First-principles data

[GGA-PBEsol] AgTlGeF6 (F-43m, no. 216), keeping the NaTlGeF6 lattice: bulk modulus = 70 GPa
[HSE] PbTi3O7 (P21/m), -1% uniaxial strain along [100]: computed band gap = 3.3 eV
[HSE] Na2FeGeS4 (C2, no. 5), spiral magnetic structure, 120° turn angle: computed band gap = 2.6 eV
[r2SCAN+rVV10] PdSe (R-3m, no. 166): formation energy = -0.2 eV/atom
[AM05] hexagonal TaB2: density of states within about 0.2 eV of the Fermi level = 0.332 states/eV per atom, mean Fermi velocity = 8.762 10⁵ m/s
[r²SCAN] TiMnO3 (R3c): volume = 11 Å³/atom [measured: TiMnO3 (R-3): volume = 10.89 Å³/atom (diffraction)]
[DFT-LDA] InCuPbS3 (Cmcm, no. 63) (remark: doubtful: it includes the strain energy of another functional's geometry): formation energy = -0.5 eV/atom
[vdW-DF-C09] Ba3CaSn2O9 (P-3m1, no. 164), (10-10)-plane biaxial strain: -3%, cell clamped out of plane: computed band gap = 0.0 eV
[r²SCAN] Pt2Ni2GeSi3 (Pm, no. 6): volume = 14 Å³/atom
[HSE] Sc4PAsSb2 (P2/m, no. 10): computed band gap = 0.0 eV
[r²SCAN] PbLaBiZrO6 (R3, no. 146): hole mass (harmonic mean over directions) = 2.707 m_e, median energy of the optical transitions = 6.817 eV
[GGA-PBEsol] Cu2CrGeSe4 (I-42m, no. 121), biaxially strained by +1.5% in the (001) plane: density of states within about 0.2 eV of the Fermi level = 0.427 states/eV per atom, spin polarisation near the Fermi level = 77.24 %, largest spin moment on one atom = 3.254 μB, energy relative to the unstrained cell = 1.183 meV/atom, mean in-plane stress, positive in tension = 0.765 GPa